Within GGA-PBE, gray tin (Sn) (remark: without LO-TO splitting) is found to have a top optical phonon of 175 cm-1. Measurements on Sn (diamond cubic (alpha-Sn), Fd-3m) find a highest zone-centre phonon of 198 cm⁻¹ (film, 300 K, Raman spectroscopy).

α-LiAlO2 (space group R-3m) (+0.8% uniaxial strain along [1-100]) was studied in CHGNet 0.3.0+D3(BJ) (machine-learned potential) (remark: without LO-TO splitting), where its top optical phonon equals 641 cm-1.

Within GGA-PBEsol, hexagonal close-packed Re (remark: without LO-TO splitting) is found to have a top optical phonon of 117 cm-1.

diamond (C) ((111)-plane biaxial strain: +0.5%) was studied in AIREBO (force field) (remark: without LO-TO splitting), where its top optical phonon equals 1625 cm-1. Experiment gives unstrained C (diamond, Fd-3m) a highest zone-centre phonon of 1331 cm⁻¹ (Raman).